Computed values

NiAgIr2 [P4/mmm] (lattice fixed to that of NiAgCu2) was studied in GGA-PBE (remark: doubtful), where its mean Fermi velocity equals 3.348 10⁵ m/s. Zr3MoN4 [P-6m2] was studied in SevenNet-0 (machine-learned potential), where its formation energy equals -1.3 eV per atom. Within GGA-PBE, 3C-silicon carbide [F-43m] (uniaxial strain ε = -1% along [110]) is found to have a theoretical smallest direct gap of 4.457 eV. In the lab, unstrained SiC (3C, F-43m) shows a smallest direct gap of 6.0 eV (298 K). Within r2SCAN meta-GGA, Sc2Al [P6_3/mmc] is found to have a phonon-limited resistivity at 300 K of 70 μΩ cm. YGa2 [P6/mmm] (+2.4% biaxial strain in the (0001) plane) was studied in r2SCAN meta-GGA, where its theoretical band gap equals 0.0 eV. Experimentally, unstrained YGa2 (C32, P6/mmm) has a band gap of 0 eV (a metal, no gap). Within GGA-PBEsol, tetragonal PTO [P4mm] (-2.4% biaxial strain parallel to (001)) is found to have a lowest optical phonon at the zone centre (negative if imaginary) of 100.7 cm⁻¹. Within r2SCAN meta-GGA, ScAu [Pm-3m] is found to have a density of states within about 0.4 eV of the Fermi level of 0.710 states/eV per atom. Within PET-OMAD-S (machine-learned potential), zircon-type yttrium arsenate is found to have a shear modulus (Hill average) of 56.69 GPa, a Young's modulus (Hill average) of 148.9 GPa, an elastic constant C11 of 232.2 GPa, an elastic constant C12 of 44.11 GPa, an elastic constant C13 of 90.85 GPa and an elastic constant C33 of 307.7 GPa. rhombohedral perovskite potassium niobium oxide (uniaxial strain ε = +0.5% along [0001]) was studied in GGA-PBE, where its energy relative to the unstrained cell equals 0.100 meV/atom and its uniaxial stress, positive in tension equals 0.802 GPa. Within PBEsol on HSE06 bands + spin-orbit coupling, zinc-blende InP [F-43m] (-1.2% uniaxial strain along [111]) is found to have an electron mobility at 300 K (mean over directions) of 3672 cm²/(V s), an electron mobility at 300 K (along the stress) of 3577 cm²/(V s), an electron mobility at 300 K (across the stress, on average) of 3720 cm²/(V s), a hole mobility at 300 K (mean over directions) of 273.7 cm²/(V s), a hole mobility at 300 K (along the stress) of 580.4 cm²/(V s) and a hole mobility at 300 K (across the stress, on average) of 120.3 cm²/(V s). In experiments on unstrained InP (sphalerite, F-43m), the electron mobility is 4600 cm²/(V s) (298 K). In experiments on unstrained InP (zincblende, F-43m), the hole mobility is 0.015 m²/(V s) (298 K). TiIrAl2 [I-4m2] was studied in GGA-PBEsol (remark: without LO-TO splitting), where its highest zone-center phonon equals 374 cm⁻¹. rocksalt rubidium iodide [Fm-3m] was studied in rSCAN, where its volume equals 51 Å³ per atom. In the lab, it shows a volume of 49.47 Å³/atom (diffraction).